Simulation summary

r²SCAN predicts that a neutral H_i center in trigonal Hf3Zr3NiSb2 (space group P31m) (relative to the pure elements, supercell of 27 atoms) has a formation energy E_f of -0.6 eV.
GGA-PBEsol predicts that a vanadium substitutional on Ni in rhombohedral LaNiO3 (on 1 of 8 sublattice sites) has a spin polarisation near the Fermi level of -8.01 %, a total spin moment m_s of the cell of 3.349 μ_B and a maximum site-projected spin moment of 0.774 μ_B.
HSE gives the (0 1 0) facet of tetragonal Hf2RuPdBi2 (space group I-42d) (4.5 Å thick film) a calculated VBM–CBM gap of 0.6 eV.
PET-OMat-S (machine-learned potential) gives the (0 1 0) facet of tetragonal Cs2AgCl7 (space group I4/mmm) (3.8 Å thick film) a specific surface energy of 0.1 J/m².
r²SCAN+SOC predicts that the (0001) surface of Ni3Sn-type La3Al (space group P63/mmc) (13.4 Å film) has a work function of 3.2 eV.
r²SCAN+SOC gives an O_F center in trigonal PtAgF6 (space group P-31c) (8.33% O substitution) a DOS near E_F (about ±0.4 eV) of 0.578 states/eV per atom.
As measured, Ti3Ir (Pm-3n) has a band gap of 0 eV (a metal, no gap). LDA predicts that orthorhombic Ti3Ir (space group Immm) has a calculated VBM–CBM gap of 0.0 eV.
HSE12 predicts that the (11-20) facet of trigonal Cs2KI3 (space group P-3m1) (10.5 Å thick film) has an electron affinity (EA) of 1.4 eV.
HSE12s predicts that a Hf_Zr center in rhombohedral Zr3Ag3S8 (space group R-3m) (on 1 of 6 sublattice sites) (remark: doubtful: the cells may differ in a second way, such as a distortion that only some of them made, so their differences needn't come from the stated change) has a DOS near E_F (about ±0.4 eV) of 0.209 states/eV per atom.
r²SCAN gives the (0 1 0) facet of orthorhombic Tl3ClBr2 (space group Immm) (13.0 Å thick film) a calculated VBM–CBM gap of 3.2 eV.
HSE gives the (0 0 1) facet of tetragonal NbRh8 (space group I4/mmm) (7.6 Å thick film) a DOS near E_F (about ±0.2 eV) of 0.977 states/eV per atom.
r²SCAN gives a neutral V_Cu center (site 3 of 3) in tetragonal Ca2Cu4AlGe3 (space group P-4m2) (30 atoms/cell) a mean outward relaxation of the nearest neighbours around the defect of -0.018 Å and a displacement d_max of the most displaced host atom of 0.197 Å.
HSE gives the (1 0 1) facet of tetragonal Pt5Zn4Ga (space group P4/mmm) (8.4 Å thick film) a work function of 4.9 eV.
HSE gives the (11-20) surface of La2LuScO6 (space group P3m1) (3.7 Å film) a specific surface energy of 0.6 J/m².
HSE12s gives the (1 0 0) facet of orthorhombic MgZr3 (space group Pmmn) (10.3 Å thick film) a DOS near E_F (about ±0.2 eV) of 0.910 states/eV per atom.
GGA-PBEsol predicts that orthorhombic W3CrB4 (space group Imm2) has an E_f of -0.5 eV atom⁻¹.
GGA-PBEsol predicts that tetragonal NbSe4 (space group P4/mcc) has a DOS near E_F (about ±0.2 eV) of 0.266 states/eV per atom.
r²SCAN gives Y4Ga3Au (space group Cm) an E_f of -0.8 eV atom⁻¹.
HSE gives a neutral V_Fe center in tetragonal FeGaAl (space group I4mm) (27 atoms/cell) a calculated largest eigenvalue gap in the neighborhood of the Fermi level of 0.468 eV and a calculated HOMO-LUMO gap of 0.139 eV.
rev-vdW-DF2 predicts that orthorhombic TiRh2 (space group Cmmm) has a DOS near E_F (about ±0.2 eV) of 0.699 states/eV per atom.
r²SCAN+D3(BJ)-ATM gives a N_O center (site 1 of 2) in monoclinic K2Zn3O4 (space group C2/c) (on 1 of 16 sublattice sites) (remark: doubtful: it includes the strain energy of another functional's geometry) a ΔE_sub of 4.6 eV.
vdW-DF-cx gives a 2D sheet of matlockite-type PbFI (1 layer thick) a calculated smallest direct gap of 2.662 eV.
HSE gives a (001) film of RaCrS2 (about 9 Å thick (on the ordered crystal's own axes), with Te for the outermost S) (remark: doubtful) an electron affinity (EA) of 4.1 eV.
HSE predicts that a neutral Ga vacancy (site 2 of 2) in LiAgGa2Se4 (space group I-4) (32-atom cell, from the pure elements) (remark: doubtful: it includes the strain energy of another functional's geometry) has a formation energy E_f of 5.5 eV.
LDA predicts that an Ir_Au center in cubic Au (space group Fm-3m) (on 1 of 27 sublattice sites) (remark: doubtful) has a DOS near E_F (about ±0.4 eV) of 0.316 states/eV per atom.
GGA-PBEsol gives a neutral As vacancy in Ba2ZnAsSb (space group P21/m) (30-atom cell) (remark: doubtful: it relaxed to a cell whose proportions differ from the given one's by over 8%) a calculated largest eigenvalue gap in the neighborhood of the Fermi level of 0.428 eV and a calculated HOMO-LUMO gap of 0.000 eV.
GGA-PBEsol gives C substituting for N (4-fold site) in Li4Ca3Si2N6 (space group C2/m) (1 in 12) a ΔE_sub of 3.6 eV.
r²SCAN gives monoclinic Hf2RuSi2 (space group C2/m) an a-axis lattice constant of 9.915 Å, a b lattice parameter of 3.997 Å and a c-axis lattice parameter of 9.419 Å.
LDA predicts that the (1 0 0) facet of monoclinic La4CoCl5 (space group C2/m) (16.0 Å thick film) has an ionisation energy of 2.9 eV.
AM05 gives monoclinic CaLaPdAg (space group Pm) a DOS near E_F (about ±0.4 eV) of 0.702 states/eV per atom.
GGA-PBEsol predicts that rhombohedral Mn3Co3Si2 (space group R3m) has a Voigt–Reuss–Hill shear modulus of 114.4 GPa, a Young's modulus (Voigt–Reuss–Hill average) of 296.3 GPa, a c11 of 423.2 GPa, a c12 of 164.9 GPa, a c13 of 130.4 GPa and a c33 of 465.7 GPa.
BLYP predicts that trigonal LaScPd2Ga2 (space group P-3m1) has a DOS near E_F (about ±0.2 eV) of 0.746 states/eV per atom.